DFT results

Task: estimate the vdW-DF2 result for the Fe-Mo compound Fe2Mo (No. 194) (remark: doubtful).
Answer: net magnetic moment 0.42 μB per atom

Task: estimate the GGA-PBEsol result for MoNO5 (No. 15) (at 4 GPa).
Answer: net magnetic moment 0.10 μB per atom

Q: What does PBEsol+SOC give for LaMnAl6 (P4/mmm) (spins alternating (001) planes)?
A: The net magnetic moment is 0.00 μB per atom.

Q: What does WC give for Fe3N (P6322) (spins up-down-up-down)?
A: The net magnetic moment is 0.00 μB per atom.
Experiment gives Fe3N (P6322) a saturation moment per atom of 1.51 μB (average per Fe atom).

Q: What does mBEEF give for CoPtNiGa (P4/nmm)?
A: The net magnetic moment is 0.56 μB per atom.

Q: What does AM05 give for TiFe3Al2 (P4/mmm)?
A: The net magnetic moment is 0.22 μB per atom.

Task: estimate the r²SCAN result for Mo4MnGaSe8 (F-43m) (-3% biaxial strain in the (111) plane).
Answer: net magnetic moment 0.29 μB per atom

Task: estimate the GGA-PBEsol result for the Fe-Ni compound Fe3Ni7 (No. 12).
Answer: net magnetic moment 1.25 μB per atom
Measurements on Fe0.3Ni0.7 (alloy, Fm-3m) find a saturation moment per atom of 1.26 μB (magnetisation).

Q: What does r²SCAN give for CoFe (Pnma)?
A: The net magnetic moment is 2.31 μB per atom.
In experiments on CoFe (CuZn type, Pm-3m), the saturation moment per atom is 2.35 μB (0 K, ordered state).

Q: What does LDA give for C14H24N2NiO15P4 (No. 15) (-1% biaxial strain in the (001) plane)?
A: The net magnetic moment is 0.03 μB per atom.

Q: What does TASK give for CaInVF6 (calcium indium vanadium fluoride) (No. 149) (+2% uniaxial strain along [0001], other dimensions held)?
A: The net magnetic moment is 0.22 μB per atom.

Q: What does TM give for Tl2CuNiCl6 (thallium copper nickel chloride) (No. 164)?
A: The net magnetic moment is 0.30 μB per atom.